Comparing methods with experiment: transverse speed of sound

TmFeO3 (Pnma): expt.: 3450 m/s, or 3.45 km/s (from domain-wall velocity plateau) | calculated: r2SCAN+U 3.36 km/s
211 MAX phase V2AlC: expt.: 4.91 km/s (by ultrasonic pulse echo, on a polycrystal) | calculated: vdW-DF2 4.96 km/s; DFT-LDA 5.36 km/s; r2SCAN meta-GGA 5.29 km/s; DFT (PBEsol) 5.32 km/s; PBE+D3 5.33 km/s; DFT (PBE) 5.22 km/s; r2SCAN+D4 5.32 km/s; SCAN 5.25 km/s
β-PbF2: expt.: 1.717 km/s (fluorite, 300 K, Hill average of single-crystal elastic constants, ultrasonic pulse); 1.7 km/s (fluorite, 298 K, Hill average of single-crystal elastic constants, resonance); 1.72 km/s (fluorite, polycrystal) | calculated: BLYP 1.74 km/s; r2SCAN+rVV10 1.755 km/s; revPBE 1.7 km/s; r2SCAN meta-GGA 1.77 km/s; DFT-LDA 1.747 km/s; DFT (PBEsol) 1.74 km/s; DFT (PBE) 1.736 km/s; revPBE+D3 1.71 km/s
chalcopyrite ZnSnAs2: expt.: 2.49 km/s | calculated: revPBE 2.4 km/s; DFT-LDA 2.415 km/s; r2SCAN+rVV10 2.53 km/s; DFT (PBE) 2.405 km/s; r2SCAN meta-GGA 2.55 km/s; SCAN 2.54 km/s; DFT (PBEsol) 2.405 km/s; r2SCAN+D3 2.55 km/s
ZrCoBi (F-43m): expt.: 2.558 km/s (polycrystal, 295 K, ultrasonic speeds of sound) | calculated: MACE-MPA-0 (machine-learned potential) 2.591 km/s; r2SCAN meta-GGA 2.634 km/s; PET-OMAD-S (machine-learned potential) 2.53 km/s; DFT (PBEsol) 2.595 km/s
rock-salt LiF: expt.: 4.305 km/s (NaCl structure, polycrystal, derived from elastic constants and density, VRH average) | calculated: vdW-DF-cx 4.5 km/s; rev-vdW-DF2 4.44 km/s; r2SCAN meta-GGA 4.62 km/s; DFT (PBEsol) 4.472 km/s; DFT (PBE) 4.27 km/s; revPBE 4.04 km/s; RPBE 4.01 km/s; DFT-LDA 4.652 km/s
spessartine (Mn3Al2Si3O12): expt.: 4.723 km/s (garnet, single crystal, 298 K, Hill average of single-crystal constants, resonance) | calculated: r2SCAN+U 4.76 km/s
YAlO3 (Pnma): expt.: 4.57 km/s (perovskite structure, polycrystal) | calculated: SevenNet-0 (machine-learned potential) 4.359 km/s; DFT (PBEsol) 4.692 km/s; r2SCAN meta-GGA 4.84 km/s; HSE06 hybrid DFT 4.83 km/s